Simulation summary

With r2SCAN+U, we obtain for Ca2V2O7 (space group P-1) a formation energy of -2.9 eV per atom.

Calculations on InAlTe2 (space group No. 160) with DFT-HSE06 yield a calculated least direct gap of 1.70 eV.

Calculations on Si2Te (space group No. 63) with r2SCAN+rVV10 yield a shear modulus of 22 GPa and a Young's modulus of 54 GPa.

With DFT-HSE06, we obtain for ZnBe3Se4 (space group No. 215) a net magnetic moment of 0.0 μB per atom.

Calculations on CuFeSe2 (space group I-42d) with DFT-r2SCAN yield a bulk modulus of 70 GPa.

With DFT-r2SCAN, we obtain for K2SnH6 (space group No. 225) a density of 2.44 g/cm³, an energy above competing phases of 105 meV/atom and a cohesive energy of 2.15 eV/atom.

Calculations on zinc nitride (space group No. 12) with DFT-HSE06 yield a calculated band gap of 0.5 eV. Experiment gives Zn3N2 (Ia-3) an optical gap of 1.25 eV (film, optical transmission).

With derived from AMSET without the carriers' screening of phonons (r2SCAN's bands fitted to HSE06's, with spin-orbit coupling), and from the phonons' Boltzmann equation (r2SCAN), we obtain for half-Heusler ZrCoBi a peak figure of merit with holes at 900 K for the lattice scaled from 300 K of 0.61.